DFT results

formula  symmetry  system  method  result  observed
SnSi4C5  I-4m2  indium incorporated on the tin sublattice (In_{Sn}), 1 out of 5  DFT (PBE)  lattice constant a 3.176 Å; lattice constant c 22.88 Å; mean distance from the doped site to its 4 nearest neighbours 2.182 Å; change in volume per atom 0.073 %  -
C-type Lu2Si2O7  -  -  DFT (PBE)  lattice constant a 6.764 Å; lattice constant b 8.869 Å; lattice constant c 4.761 Å  a = 6.762, b = 8.835, c = 4.711 Å (293 K, X-ray diffraction, on the paper's own axes)
MgMnSeTe  Pm  -  DFT (PBEsol)  lattice constant a 6.863 Å; lattice constant b 3.947 Å; lattice constant c 6.873 Å  -
In3TeSeS  Cm  -  PBE+D3(BJ)  lattice constant a 20.45 Å; lattice constant b 4.080 Å; lattice constant c 9.865 Å  -
wurtzite AlP  P63mc  -  DFT (r2SCAN)  lattice constant a 3.862 Å; lattice constant c 6.346 Å  -
Cs2Rb  Fmmm  -  DFT (PBEsol)  lattice constant a 7.103 Å; lattice constant b 7.528 Å; lattice constant c 22.47 Å; density 1.942 g/cm³; mean distance to the nearest neighbour 5.070 Å; shortest distance between two atoms 5.070 Å  -
MoSi2-type AlAu2  -  -  DFT (PBEsol)  lattice constant a 3.327 Å; density 14.30 g/cm³; mean distance to the nearest neighbour 2.728 Å; shortest distance between two atoms 2.728 Å  -
GaTa4Se8  F-43m  niobium incorporated on the tantalum sublattice (Nb_{Ta}), 25% Nb doping  DFT (r2SCAN)  lattice constant a 10.46 Å; mean distance from the doped site to its 9 nearest neighbours 2.776 Å; change in volume per atom 0.405 %  -
TiMoS4  P-6m2  Al substituting for Ti, 1 in 4  PBE+D3(BJ)  lattice constant a 3.217 Å; lattice constant c 11.85 Å; mean distance from the doped site to its 6 nearest neighbours 2.422 Å; change in volume per atom -0.187 %  -
SrCa2Cu3O6  P2/m  -  DFT (PBE)  lattice constant a 5.518 Å; lattice constant b 3.297 Å; lattice constant c 8.719 Å  -
BeNi3Al2  -  film with its surfaces parallel to the (010) planes, film thickness ~12 Å, {110}-oriented with respect to the parent cubic axes  DFT (PBE)  lattice constant a 2.771 Å; lattice constant b 4.017 Å; mean distance to the nearest neighbour 2.351 Å; height between the outermost atoms 10.19 Å  -
molybdenite (MoS2)  P63/mmc  rhenium incorporated on the molybdenum sublattice (Re_{Mo}), 1 out of 8  PBE+D3(BJ)  lattice constant a 3.141 Å; lattice constant c 12.01 Å; mean distance from the doped site to its 6 nearest neighbours 2.389 Å; change in volume per atom -0.890 %  -
LiBaBi  P-62m  cadmium incorporated on the lithium sublattice (Cd_{Li}), 16.7% Cd doping  DFT (PBE)  lattice constant a 8.401 Å; lattice constant c 5.105 Å; mean distance from the doped site to its 12 nearest neighbours 3.640 Å; change in volume per atom 0.787 %  -
alpha-BeCl2  -  tellurium incorporated on the chlorine sublattice (Te_{Cl}), 25% Te doping  r²SCAN+D3(BJ)  lattice constant a 5.414 Å; lattice constant b 10.54 Å; lattice constant c 5.347 Å; mean distance from the doped site to its 2 nearest neighbours 2.435 Å; change in volume per atom 16.61 %  -
GeSiO4  P21212  gallium incorporated on the germanium sublattice (Ga_{Ge}), 1 out of 4  DFT (PBE)  lattice constant a 4.228 Å; lattice constant b 4.705 Å; lattice constant c 5.307 Å; mean distance from the doped site to its 6 nearest neighbours 1.969 Å; change in volume per atom 1.267 %  -
SrCu4As2  R-3m  -  DFT (PBE)  lattice constant a 4.202 Å; lattice constant c 23.73 Å; density 6.750 g/cm³; mean distance to the nearest neighbour 2.562 Å; shortest distance between two atoms 2.454 Å  a = 4.203, c = 23.452 Å (diffraction)